[RPBE] Pt(111) surface under +2% strain at 350 °C and 10000 Pa: minimum exchange energy with the second layer = 0.00 eV, activation energy for OH + H = 0.30 eV
[r2SCAN+rVV10] trigonal thallium tungstate in No. 164: theoretical density = 8.11 g/cc, E_compound − E_competing phases = 12 meV per atom, crystal binding energy relative to isolated atoms = 5.25 eV per atom [experiment: Tl2WO4 (hexagonal): density 7.854 g/cm³]
[HSE06+D3] tetragonal CdBeSiTe4 in No. 82: net magnetization = 0.00 μ_B/atom
[r²SCAN] tetragonal strontium amide in No. 141: V/N = 11.8 Å³/atom [experiment: volume 11.58 Å³/atom (diffraction)]